Computed values

NbW$_{2}$B$_{6}$ in #166 by GGA-PBEsol => V/N 9 A^3/atom
RbCN in Pmmn, on the lattice of KCN by GGA-PBEsol (remark: without LO-TO splitting) => highest-frequency Γ mode without LO–TO splitting 2133 cm⁻¹
Cu3AsSe4 in P-43m by DFT-LDA => Hill-averaged Poisson ratio 0.380, longitudinal sound speed in the polycrystalline material 4.266 km s⁻¹, transverse elastic wave velocity in the polycrystal 1.878 km s⁻¹, Debye temperature from elastic constants 230.7 K; vs measured: Cu3AsSe4 (I-42m): longitudinal speed of sound 3.5 km/s (298 K, ultrasound), transverse speed of sound 2.1 km/s (298 K, ultrasound); Cu3AsSe4 (sphalerite, F-43m): Debye temperature 169 K
Cd$_{3}$In$_{2}$GaP$_{3}$Se$_{3}$ in #8, at 3 GPa by mTASK => calculated band gap E$_{g}$ 2.1 eV
MnRuBi$_{4}$ in #10 by GGA-PBEsol (remark: not the ground state) => mass density 11.52 g cm⁻³, average nearest-neighbor distance 2.714 Å, cell parameter a 6.130 Å, unit-cell parameter b 3.378 Å, lattice constant c 6.905 Å, lattice angle β of the conventional cell 90.24 degrees
CdSnCl6 in R-3 by DFT-LDA => bulk modulus 39 GPa
YMgAl$_{4}$ in #216 by r²SCAN => mass density 3.146 g cm⁻³, average nearest-neighbor distance 2.900 Å, cell parameter a 7.757 Å, average of the 16 shortest interatomic distances from the Mg site 3.252 Å; vs measured: YMgAl4 (MgZn2 type, P63/mmc): density 3.48 g/cm³ (X-ray density, X-ray diffraction)
Ba$_{4}$Zn in #87 by GGA-PBEsol => DOS within ~0.2 eV of E$_{F}$ 1.240 states/eV per atom, polycrystalline shear modulus in the Voigt-Reuss-Hill approximation 7.79 GPa, Young's modulus (Voigt–Reuss–Hill average) 19.23 GPa, C11 18.38 GPa, C12 10.53 GPa, C13 5.45 GPa
Be$_{2}$Cd$_{2}$SeTe$_{3}$ in #42 by GGA-PBEsol => low-frequency dielectric constant 11
SnPb$_{4}$Se$_{2}$Te$_{3}$ in #160 by AM05 (remark: doubtful: it includes the strain energy of another functional's geometry) => E$_{form}$ -0.5 eV/atom
Pb4SSe2Te in P2/m by SCAN+rVV10 => calculated band gap E$_{g}$ 0.4 eV
ZnTl$_{2}$ in #140 by vdW-DF-cx => bulk modulus 42 GPa
Au$_{2}$SnSb in #166 by HSE => softest optical mode frequency at q = 0 (negative if unstable) 79.69 cm⁻¹
GaAlB$_{2}$P$_{4}$ in #38 by GGA-PBEsol (remark: without LO-TO splitting) => highest-frequency Γ mode without LO–TO splitting 671 cm⁻¹
RbPtO$_{6}$I in #149, under biaxial strain of +1.6% in the (11$\bar{2}$0) plane, other dimensions fixed by GGA-PBEsol => ΔE vs. the undeformed cell 3.214 meV atom⁻¹, avg. in-plane stress (+ = tension) 1.884 GPa
Ga$_{3}$AlP$_{3}$Sb in #38 by PET-OMAD-S (machine-learned potential) => softest optical mode frequency at q = 0 (negative if unstable) 52.04 cm⁻¹, isotropic average of the lattice thermal conductivity tensor at 300 K 19.60 W/m-K, κ$_{l}$,avg (300 K, no isotope scattering) 20.14 W/m-K
Ti3Ni2Ag3 in P-62m by r²SCAN => E$_{form}$ -0.1 eV/atom
In3As2 in R-3m by HSE => softest optical mode frequency at q = 0 (negative if unstable) 53.17 cm⁻¹
La4InAgS8 in F-43m by PET-OMAD-S (machine-learned potential) => V/N 28 A^3/atom
Mg$_{2}$NiAg in #225 by GGA-PBEsol => V/N 16 A^3/atom
chromium hexafluoride in #148, at 2 GPa by r2SCAN+rVV10 (remark: doubtful) => V/N 11 A^3/atom
zirconium monotelluride in #129, +2.4% (001) biaxial strain by optB88-vdW => V/N 27 A^3/atom; vs measured: unstrained ZrTe (P-6m2): volume 23.68 Å³/atom (diffraction)
In$_{2}$CN$_{2}$O$_{2}$ in #194 by GGA-PBEsol => polycrystalline shear modulus in the Voigt-Reuss-Hill approximation 19.41 GPa, Young's modulus (Voigt–Reuss–Hill average) 55.68 GPa, C11 167.4 GPa, C12 133.6 GPa, C13 112.2 GPa
Tl$_{2}$SBr$_{5}$Cl in #107 by PET-OMAD-S (machine-learned potential) => highest Γ-point phonon frequency of the simulation cell 310.0 cm⁻¹
Cs2CaH4 in I4/mmm by HSE => calculated smallest valence-to-conduction band gap at the same k-point 4.110 eV
ordered Sn$_{0.875}$Ge$_{0.125}$ in #121 by GFN1-xTB (tight binding) (remark: doubtful) => highest Γ-point phonon frequency of the simulation cell 261.7 cm⁻¹, ΔH$_{mix}$ from the I41/amd end members Sn and Ge -286.0 meV atom⁻¹
Ti4SbN2S in P-6m2 by HSE => V/N 13 A^3/atom
TiTa$_{2}$Mo$_{6}$ in #162 by GGA-PBEsol => V/N 16 A^3/atom
FeCo$_{2}$NiN in #123 by SevenNet-0 (machine-learned potential) => bulk modulus 227 GPa
RbIn4I5 in I4/m by HSE => calculated smallest valence-to-conduction band gap at the same k-point 2.339 eV
Ca2CdIBr5 in Cm by vdW-DF-C09 => V/N 30 A^3/atom
monoclinic Ba$_{2}$BiTaO$_{6}$ by r²SCAN => V/N 16 A^3/atom